MACE-MPA-0 (machine-learned potential) run on AgCuSn4 (P4/mmm) finished: shear modulus (VRH average) = 10.32 GPa, Hill Young's modulus EH = 29.21 GPa, elastic constant C11 = 73.42 GPa, elastic constant C12 = 57.28 GPa, elastic constant C13 = 43.76 GPa, elastic constant C33 = 78.51 GPa
r2SCAN+D3(BJ) run on HfVS4 (P2/m) finished: electronic density of states near the Fermi level (within about 0.2 eV) = 0.331 states/eV per atom, electron spin polarization in an energy window around EF = 89.74 %, shear modulus (VRH average) = 26.97 GPa, Hill Young's modulus EH = 66.01 GPa, maximum atom-resolved spin moment = 1.212 μ_B, VRH Poisson's ratio = 0.224
DFT (PBEsol) run on Ba2InPO6 (Fm-3m) (remark: doubtful) finished: ε∞ (isotropic average) = 5.150, long-wavelength refractive index n∞ averaged over polarisation directions = 2.269
DFT-LDA run on MoCoNi2Al2 (I4/mmm) (remark: doubtful: it includes the strain energy of another functional's geometry) finished: mixing enthalpy with respect to P4/mmm MoNi3Al2 and P4/mmm MoCo3Al2 = 10.85 meV/atom
r2SCAN+D3(BJ) run on CdI2-type HfS2, (0001) in-plane biaxial strain of +0.75% finished: computed smallest direct gap = 2.228 eV
DFT (PBEsol) run on Ba2LaTaO6 (C2/m), at 10 GPa (remark: without LO-TO splitting) finished: highest Γ-point phonon frequency = 826 cm⁻¹
HSE06+BSE run on La3LuO6 (P3m1), pressurized to 15 GPa (remark: doubtful) finished: binding energy of the lowest Q = 0 exciton = 0.487 eV, real part of the complex refractive index at 589 nm with excitonic effects = 2.215
MACE-MPA-0 (machine-learned potential) run on SrLaAgGe (F-43m) finished: heat of formation = -0.50 eV per atom
DFT (r2SCAN) run on Ca4P2ClBr (P2/m) finished: volumetric mass density = 2.662 g/cm³, mean nearest-neighbor separation = 2.897 Å, lattice constant a = 7.279 Å, lattice constant b = 4.203 Å, unit-cell edge length c = 7.299 Å, conventional-cell β = 109.4 °
DFT (PBEsol) run on LiCu2Ge (Fm-3m) finished: elastic constant C44 = 89.77 GPa, VRH Poisson's ratio = 0.308
r2SCAN+rVV10 run on SnZr3STe7 (P3m1) (remark: without LO-TO splitting) finished: highest Γ-point phonon frequency = 269 cm⁻¹
DFT (r2SCAN) run on Ti4AgSiN2 (P-6m2) finished: phonon-limited basal-plane resistivity at 300 K = 24.26 micro-ohm cm, phonon-limited resistivity along the c axis at 300 K = 94.57 micro-ohm cm, total EPC strength λ = 0.348, electron mean free path (EMFP) at 300 K = 5.887 nm
DD-r2SCANH run on NaGaO2 (I-42d) finished: computed smallest direct gap = 6.183 eV
PET-OMAD-S (machine-learned potential) run on AuGaSiSe4 (I-4) finished: V/N = 24.2 Å³ per atom
hybrid DFT (HSE06) run on Zr3Au6Fe2Co (C2/m) finished: V/N = 16.3 Å³ per atom
r2SCAN+D3(BJ) run on Sc2S3 (R-3), at 2 GPa finished: static dielectric constant = 17.6
DFT-LDA run on ZnScTlSSe3 (P1) finished: harmonic average of the effective mass of holes over crystal directions = 0.423 mₑ
r2SCAN+D3(BJ) run on Cu2ThBr6 (P-31m) finished: V/N = 27.6 Å³ per atom
DFT (r2SCAN) run on Ag2CuIn (I4/mmm) finished: ρλ figure of merit for c-axis transport = 9.035 10⁻¹⁶ Ω m²
DFT (PBEsol) run on BiPO4 (Cmcm), pressurized to 2 GPa finished: V/N = 13.0 Å³ per atom; vs measured: BiPO4 (P21/m) at ambient pressure: volume = 13.44 Å³/atom (diffraction)
DFT (PBEsol) run on LaCo3Pd2 (Cmmm) finished: lowest optical phonon frequency at Γ (imaginary shown as negative) = 78.10 cm⁻¹
PBEsol+D3(BJ) run on NaSr2InI2Br4 (P1), pressurized to 1 GPa finished: computed energy band gap = 3.17 eV
DFT (PBEsol) run on Ca2SnGeAs4 (I-4) finished: electron band mass = 1.77 mₑ
DFT (r2SCAN) run on Rb3ClBr2 (P-3m1) (remark: without LO-TO splitting) finished: highest Γ-point phonon frequency = 137 cm⁻¹